Simulation summary

GGA-PBEsol predicts that GaAl₃O₆ [Cm, no. 8] has a density of 4.195 g/cm3, a nearest-neighbor distance averaged over all atoms of 1.801 Å, an a of 11.96 Å, a length of lattice vector b of 2.960 Å, a c lattice constant of 5.680 Å and a β (conventional cell) of 103.8 deg.
GGA-PBEsol predicts that NbTa₂C₃ [R32, no. 155] has a density of 12.00 g/cm3, a nearest-neighbor distance averaged over all atoms of 2.251 Å, an a of 5.237 Å, a c lattice constant of 8.580 Å, a mean nearest-neighbour (NN) distance of niobium for a coordination number of 6 of 2.260 Å and a mean nearest-neighbour (NN) distance of tantalum for a coordination number of 6 of 2.255 Å.
GGA-PBEsol gives PbKBr₃ [Amm2, no. 38] a density of 4.313 g/cm3, a nearest-neighbor distance averaged over all atoms of 3.053 Å, an a of 5.842 Å, a length of lattice vector b of 11.32 Å, a c lattice constant of 11.32 Å and a mean nearest-neighbour (NN) distance of potassium for a coordination number of 8 of 3.697 Å.
GGA-PBEsol gives Pd₂GeSi [Pm, no. 6] a density of 8.579 g/cm3, a nearest-neighbor distance averaged over all atoms of 2.463 Å, a β (conventional cell) of 90.14 deg and a mean nearest-neighbour (NN) distance of palladium for a coordination number of 10 of 2.694 Å.
GGA-PBE gives CaIrS3 [Cmcm] a density of 5.782 g/cm3, a nearest-neighbor distance averaged over all atoms of 2.486 Å, an a of 3.692 Å, a length of lattice vector b of 11.60 Å, a c lattice constant of 8.812 Å and a mean nearest-neighbour (NN) distance of sulfur for a coordination number of 2 of 2.394 Å.
GGA-PBEsol gives BiTi₂LaO₆ [Pmm2, no. 25] a density of 6.524 g/cm3, a nearest-neighbor distance averaged over all atoms of 1.981 Å, an a of 3.512 Å, a length of lattice vector b of 7.585 Å, a c lattice constant of 5.155 Å and a mean nearest-neighbour (NN) distance of titanium for a coordination number of 5 of 1.935 Å.
PBE+D3(BJ) predicts that Sb₃AsO₆ [P2₁, no. 4] has a density of 5.364 g/cm3, a nearest-neighbor distance averaged over all atoms of 1.936 Å, a length of lattice vector b of 13.48 Å, a c lattice constant of 5.628 Å, a β (conventional cell) of 94.16 deg and a mean nearest-neighbour (NN) distance of arsenic for a coordination number of 3 of 1.834 Å.
r²SCAN gives AlSc₃N₄ [P2/c, no. 13] a density of 4.221 g/cm3, a nearest-neighbor distance averaged over all atoms of 2.163 Å, an a of 5.388 Å, a length of lattice vector b of 6.248 Å, a c lattice constant of 5.397 Å and a β (conventional cell) of 109.3 deg.
GGA-PBE gives GaAlIn₄N₆ [Cm, no. 8] a density of 6.204 g/cm3, a nearest-neighbor distance averaged over all atoms of 2.034 Å, an a of 12.71 Å, a length of lattice vector b of 3.424 Å, a c lattice constant of 8.147 Å and a β (conventional cell) of 104.8 deg.
GGA-PBEsol gives Fe₂AlCo₃ [P3̄m1, no. 164] a density of 7.789 g/cm3, a nearest-neighbor distance averaged over all atoms of 2.430 Å, an a of 3.982 Å, a c lattice constant of 4.899 Å, a mean nearest-neighbour (NN) distance of iron for a coordination number of 8 of 2.438 Å and a mean nearest-neighbour (NN) distance of aluminum for a coordination number of 8 of 2.451 Å.
GGA-PBE gives LiGeTaO₅ [Pnma, no. 62] a density of 5.612 g/cm3, a nearest-neighbor distance averaged over all atoms of 1.824 Å, an a of 7.737 Å, a length of lattice vector b of 6.794 Å, a c lattice constant of 7.667 Å and a mean nearest-neighbour (NN) distance of tantalum for a coordination number of 5 of 1.971 Å.
GGA-PBEsol gives InBAl₈As₆Sb₄ [Pm, no. 6] a density of 4.281 g/cm3, a nearest-neighbor distance averaged over all atoms of 2.454 Å, an a of 7.167 Å, a length of lattice vector b of 4.107 Å, a c lattice constant of 17.02 Å and a β (conventional cell) of 98.38 deg.
r²SCAN predicts that NbNaO₃ [C2/c, no. 15] has a density of 3.937 g/cm3, a nearest-neighbor distance averaged over all atoms of 1.991 Å, an a of 5.560 Å, a length of lattice vector b of 9.013 Å, a c lattice constant of 11.06 Å and a β (conventional cell) of 93.91 deg. As measured, NbNaO3 (orthorhombic, Pbcm) has a density of 4.55 g/cm³.
PBE+D3(BJ) gives Bi2GaSbTe6 [Cm] a density of 6.989 g/cm3, a nearest-neighbor distance averaged over all atoms of 2.931 Å and a mean nearest-neighbour (NN) distance of gallium for a coordination number of 6 of 3.242 Å.
GGA-PBEsol predicts that alpha-cristobalite GeO2 [P41212] has a density of 3.928 g/cm3, a nearest-neighbor distance averaged over all atoms of 1.770 Å, an a of 4.954 Å, a c lattice constant of 7.211 Å and a mean nearest-neighbour (NN) distance of germanium for a coordination number of 4 of 1.772 Å. Experimentally, GeO2 (P41212) has a = 4.99, c = 7.06 Å (α-cristobalite type). Experimentally, GeO2 (amorphous, vitreous) has a density of 3.637 g/cm³ (298 K).
r²SCAN predicts that ScZrBC₂ [Cmcm, no. 63] has a density of 4.768 g/cm3, a nearest-neighbor distance averaged over all atoms of 1.796 Å, an a of 4.718 Å, a length of lattice vector b of 10.69 Å, a c lattice constant of 4.721 Å and a mean nearest-neighbour (NN) distance of scandium for a coordination number of 5 of 2.338 Å.
GGA-PBE gives SnMg₂SiN₄ [Pm, no. 6] a density of 4.132 g/cm3, a nearest-neighbor distance averaged over all atoms of 1.888 Å, a mean Si NN distance of 1.665 Å and a mean Sn NN distance of 1.996 Å.
GGA-PBE predicts that SiGeC₁₄ [Imm2, no. 44] has a density of 3.924 g/cm3, a nearest-neighbor distance averaged over all atoms of 1.600 Å, an a of 5.374 Å, a length of lattice vector b of 5.455 Å, a c lattice constant of 7.763 Å and a mean nearest-neighbour (NN) distance of silicon for a coordination number of 4 of 1.776 Å.
GGA-PBEsol predicts that CdMg [Amm2, no. 38] has a density of 5.516 g/cm3, a nearest-neighbor distance averaged over all atoms of 3.023 Å, an a of 5.084 Å, a length of lattice vector b of 9.206 Å, a c lattice constant of 5.276 Å and a mean nearest-neighbour (NN) distance of cadmium for a coordination number of 12 of 3.074 Å.
GGA-PBEsol gives Nb₆Ta₄ZrHfN₁₂ [Cm, no. 8] a density of 11.21 g/cm3, a nearest-neighbor distance averaged over all atoms of 2.182 Å, an a of 5.961 Å, a length of lattice vector b of 11.02 Å, a c lattice constant of 7.893 Å and a β (conventional cell) of 100.9 deg.
GGA-PBE predicts that BaSe₂ [C2/c, no. 15] has a density of 4.814 g/cm3, a nearest-neighbor distance averaged over all atoms of 2.730 Å, an a of 9.766 Å, a length of lattice vector b of 4.994 Å, a c lattice constant of 9.432 Å and a β (conventional cell) of 117.7 deg. Experimentally, it has a density of 4.94 g/cm³ (ThC2 type, X-ray diffraction) and a = 9.82, b = 4.929, c = 9.335 Å (powder, Guinier X-ray diffraction, on the paper's own axes).
GGA-PBE predicts that Sb₄PO₄Cl [C2/m, no. 12] has a density of 5.725 g/cm3, a nearest-neighbor distance averaged over all atoms of 2.278 Å, an a of 12.21 Å, a length of lattice vector b of 3.755 Å, a c lattice constant of 8.022 Å and a β (conventional cell) of 103.2 deg.
GGA-PBEsol gives calcite-type AlBO₃ a density of 3.564 g/cm3, a nearest-neighbor distance averaged over all atoms of 1.492 Å, an a of 4.485 Å, a c lattice constant of 13.77 Å and a mean nearest-neighbour (NN) distance of aluminum for a coordination number of 6 of 1.932 Å. When AlBO3 (R-3c) is measured, a = 4.464, c = 13.745 Å (diffraction).
GGA-PBE gives Al₂Sc₂InYN₆ [C2, no. 5] a density of 5.256 g/cm3, a nearest-neighbor distance averaged over all atoms of 2.141 Å, an a of 5.539 Å, a length of lattice vector b of 9.524 Å, a c lattice constant of 5.536 Å and a β (conventional cell) of 111.0 deg.
GGA-PBEsol gives Al₂InScO₆ [Cm, no. 8] a density of 4.500 g/cm3, a nearest-neighbor distance averaged over all atoms of 1.873 Å, an a of 12.62 Å, a length of lattice vector b of 3.148 Å, a c lattice constant of 5.930 Å and a β (conventional cell) of 104.1 deg.
GGA-PBEsol gives Mg3ZnSeS3 [Pm-3m] a density of 3.676 g/cm3, a nearest-neighbor distance averaged over all atoms of 2.606 Å, an a of 5.212 Å, a mean nearest-neighbour (NN) distance of sulfur for a coordination number of 6 of 2.606 Å and a mean nearest-neighbour (NN) distance of selenium for a coordination number of 6 of 2.606 Å.
GGA-PBE predicts that Al₄Y₃LaO₁₂ [Im3̄m, no. 229] has a density of 5.609 g/cm3, a nearest-neighbor distance averaged over all atoms of 2.021 Å, an a of 7.476 Å, a mean nearest-neighbour (NN) distance of lanthanum for a coordination number of 12 of 2.668 Å and a mean nearest-neighbour (NN) distance of yttrium for a coordination number of 12 of 2.635 Å.
GGA-PBE predicts that Hf₂SiGeO₈ [P4̄m2, no. 115] has a density of 3.310 g/cm3, a nearest-neighbor distance averaged over all atoms of 1.731 Å and a mean nearest-neighbour (NN) distance of silicon for a coordination number of 4 of 1.637 Å.
PBE+D3(BJ) predicts that PtRhTe4 [C2/m] has a density of 9.432 g/cm3, a nearest-neighbor distance averaged over all atoms of 2.651 Å, an a of 12.39 Å, a length of lattice vector b of 3.995 Å, a c lattice constant of 6.933 Å and a β (conventional cell) of 124.0 deg.
GGA-PBEsol gives VHf₃O₈ [C222, no. 21] a density of 7.616 g/cm3, a nearest-neighbor distance averaged over all atoms of 1.982 Å, an a of 5.527 Å, a length of lattice vector b of 10.18 Å, a c lattice constant of 5.535 Å and a mean nearest-neighbour (NN) distance of hafnium for a coordination number of 6 of 2.063 Å.
r²SCAN predicts that Ca₆SiGeN₂ [Fm3̄m, no. 225] has a density of 2.794 g/cm3, a nearest-neighbor distance averaged over all atoms of 2.592 Å, an a of 9.575 Å, a mean nearest-neighbour (NN) distance of germanium for a coordination number of 12 of 3.385 Å and a mean nearest-neighbour (NN) distance of silicon for a coordination number of 12 of 3.385 Å.
GGA-PBEsol gives Ag3AsS4 [Pmn21] a density of 5.029 g/cm3, a nearest-neighbor distance averaged over all atoms of 2.313 Å, an a of 7.740 Å, a length of lattice vector b of 6.871 Å, a c lattice constant of 6.541 Å and a mean nearest-neighbour (NN) distance of arsenic for a coordination number of 4 of 2.218 Å. In experiments on it, a = 7.801, b = 6.973, c = 6.567 Å (diffraction, on the paper's own axes).